## Ta3Ru3GeSi2 [P-62m]
SevenNet-0 (machine-learned potential) results
formation energy from the elements: -0.61 eV per atom

## MgZrZn [P4/nmm, No. 129], +1.5% shear strain between [100] and [001]
r2SCAN+D3(BJ)-ATM results
DOS within ~0.2 eV of EF: 0.513 states/eV per atom
strain energy: 0.898 meV per atom
shearing stress: 0.978 GPa

## ilmenite-type lithium niobate, +1.5% uniaxial strain along [1-100]
RS-DDH results
computed smallest direct gap: 6.122 eV
measured: unstrained LiNbO3 (R3c): smallest direct gap 4.12 eV (optical absorption)

## Ag6BiPS6 [R3, No. 146]
PBEsol+D3(BJ) results
volume per atom: 19.0 Å³/atom